Q: What does DFT-r2SCAN give for SrIrGe₂ (R3̄m)?
A: The crystallographic density D_x is 8.317 g/cm³, the average distance from each atom to its closest neighbor is 2.690 Å, the cell parameter a is 4.178 Å, the unit-cell parameter c is 16.84 Å and the mean Ir-site bond distance (CN = 6) is 2.538 Å.

Q: What does DFT-HSE06 give for BaMg₂PtAu (I4mm)?
A: The lowest zone-center optical phonon frequency (negative if imaginary) is 71.37 cm-1.

Task: estimate the DFT-r2SCAN result for Rb₄Na₂AsP (P6̄m2) (cell parameters taken from K₄Na₂AsP).
Answer: average distance from each atom to its closest neighbor 3.235 Å and mean Rb-site bond distance (CN = 11) 3.495 Å

Q: What does DFT-r2SCAN give for TiVCSi (P3̄m1)?
A: The ΔH_f is -0.75 eV atom⁻¹.

Q: What does optPBE-vdW give for In₂AlP₃ (Cm)?
A: The mean atomic volume is 21.8 Å³/atom.

Q: What does HISS+SOC give for Ba₂Ca₃Bi₂O₂ (P4̄m2)?
A: The mean atomic volume is 28.5 Å³/atom.

Task: estimate the DFT-PBEsol result for Pb₄SSe₂Te (P2/m) (biaxially strained by +0.8% in the (001) plane).
Answer: lowest zone-center optical phonon frequency (negative if imaginary) -29.91 cm-1

Q: What does PET-OMat-S (machine-learned potential) give for Rh₂PtGa (P4/mmm)?
A: The lowest zone-center optical phonon frequency (negative if imaginary) is 94.22 cm-1.

Q: What does PET-OMat-S (machine-learned potential) give for Na₂TlGaSe₆ (Cm) (remark: without LO-TO splitting)?
A: The highest optical phonon frequency at Γ is 205 cm-1.

Q: What does DFT-PBEsol give for Zr₃MoC₂N₂ (P6̄m2)?
A: The mean atomic volume is 11.5 Å³/atom.

Task: estimate the rVV10 result for SnSiGe2S4Se4 (C2/m).
Answer: mean atomic volume 22.6 Å³/atom

Q: What does DFT-HSE06 give for L10 IrMn (+2.25% uniaxial deformation along [001], cell otherwise fixed)?
A: The D(E) averaged from about 0.4 eV below to about 0.4 eV above E_F is 0.676 states/eV per atom, the spin polarization P close to the Fermi level is -25.05 % and the maximum local spin moment is 4.267 Bohr magnetons.

Task: estimate the DFT-HSE06 result for Na₂CaCl₄ (C2/m).
Answer: lowest zone-center optical phonon frequency (negative if imaginary) 54.41 cm-1

Task: estimate the DFT-PBEsol result for BaAg₂Ga (R3̄m).
Answer: compression modulus 46 GPa

Q: What does PET-OMat-S (machine-learned potential) give for HfMoVN₃ (Imm2)?
A: The mean atomic volume is 10.4 Å³/atom.

Task: estimate the DD-r2SCANH result for lithium hexachlorohafnate (P3̄1m).
Answer: computed VBM–CBM gap 7.32 eV

Task: estimate the AM05 result for RbNaMgO₂ (C2/c) (biaxially strained by -1.5% in the (001) plane).
Answer: mean atomic volume 16.1 Å³/atom

Task: estimate the HSE06+D3(BJ) result for CoRh3O8 (R-3m) (remark: doubtful).
Answer: ΔH_f -0.54 eV atom⁻¹

Task: estimate the DFT-HSE06 result for WTiC₂ (P31m).
Answer: lowest zone-center optical phonon frequency (negative if imaginary) 114.3 cm-1

Q: What does GAM give for SiSe2F5 (C2/m)?
A: The computed VBM–CBM gap is 0.00 eV.

Q: What does vdW-DF give for CaMg2Te3 (Immm)?
A: The computed VBM–CBM gap is 1.04 eV.

Q: What does DFT-PBEsol give for Cs₂HgGeSe₄ (I4̄2m)?
A: The computed minimum direct energy gap is 1.673 eV.

As measured, NaAuTe (P63/mmc) has a volume of 25.54 Å³/atom (diffraction).
Task: estimate the PET-MAD-S 1.6 (machine-learned potential) result for NaAuTe (F4̄3m).
Answer: mean atomic volume 25.9 Å³/atom

When Be3N2 (Ia-3) is measured, the band gap is 3.8 eV (film, ellipsometry).
Q: What does RS-DDH give for Be3N2 (P63/mmc)?
A: The computed VBM–CBM gap is 5.22 eV.

Task: estimate the DFT-r2SCAN result for CuYTe₂ (R3m).
Answer: ΔH_f -0.80 eV atom⁻¹

Q: What does optB88-vdW give for Tl2HfBr6 (C2/m)?
A: The computed minimum direct energy gap is 2.981 eV.

Q: What does DFT-PBEsol give for LiGaS2 (I-42d)?
A: The directional harmonic mean hole mass ⟨1/m_h*⟩⁻¹ is 0.582 m_e, the VRH shear modulus G is 21.60 GPa, the Young's modulus (Voigt–Reuss–Hill average) is 56.19 GPa, the elastic stiffness constant C11 is 66.17 GPa and the elastic stiffness constant C12 is 30.61 GPa.

Q: What does DFT-HSE06 give for YRhIn₂ (Cmcm) (biaxially strained by -0.8% in the (100) plane)?
A: The computed VBM–CBM gap is 0.00 eV.

Q: What does AM05 give for Mg2Si2P3Sb (C2)?
A: The CBM effective mass is 0.30 m_e.

Q: What does DFT-PBEsol give for AgTlInAlF₆ (F4̄3m) (remark: doubtful)?
A: The directional harmonic mean hole mass ⟨1/m_h*⟩⁻¹ is 5.766 m_e.

In the lab, unstrained AlAs (zinc blende, F-43m) shows a band gap of 2.1 eV (photoresponse of surface barrier contact).
Q: What does DFT (LDA) give for NiAs-type aluminium arsenide (under uniaxial strain of -1% in the [0001] direction)?
A: The computed VBM–CBM gap is 0.00 eV.

Task: estimate the DFT-PBEsol result for CaFePtSi₂ (I4̄m2).
Answer: compression modulus 134 GPa